DFT results

At the r²SCAN level, V_Co^{×} (next to 4 Co, 4 Cu and 4 Fe) in Fe2Co3Cu3 (space group P4mm, No. 99) (pure-element reservoirs, 32-atom supercell) (remark: doubtful: it includes the strain energy of another functional's geometry) shows a defect formation energy of 1.10 eV.
According to r²SCAN, Si_i^{×} in ordered Zr3Co2Ge0.5Si2.5 (space group Cm, No. 8) (pure-element reservoirs, 48-atom supercell) has a defect formation energy of 1.30 eV.
According to PBE0, Pb_Cu in CuHFCl (space group R3m, No. 160) (ε_biaxial = -1%, strain plane (0001) in the ordered-cell basis, doping level 1/8) has a calculated gap between filled and empty levels of 1.530 eV and a largest spin moment on one atom of 0.168 μB.
At the r²SCAN level, S_As (site 1 of 2) in ordered InP0.25As0.75 (space group Pmm2, No. 25) (1-in-12 replacement) shows a calculated widest gap near the Fermi level of 0.250 eV and a calculated gap between filled and empty levels of 0.000 eV.
According to HSE06@PBE, the (111) surface of diamond cubic Si (space group Fd-3m) (12.6 Å film, hydrogen-capped) has a calculated smallest direct gap of 2.458 eV. As measured, bulk Si (Fd-3m) has a smallest direct gap of 3.5 eV (298 K, at zone centre).
At the r²SCAN level, ordered W0.5Mo0.5SSe (space group Cm, No. 8) shows a calculated band gap of 0.91 eV. Experiment gives W0.5Mo0.5SSe (alloy, P63/mmc) an optical gap of 1.74 eV (nanostructure, UV-Vis absorbance).
According to PBE, Sc2BC2(110) surface (space group I4/mmm, No. 139) (4.7 Å thin film) has a density of states within about 0.2 eV of the Fermi level of 0.490 states/eV per atom.
At the PBEsol level, a (0001) slab of 4H diamond (carbon) (space group P63/mmc, No. 194) (H-capped slab of thickness 12.4 Å) shows an electron affinity of 0.81 eV.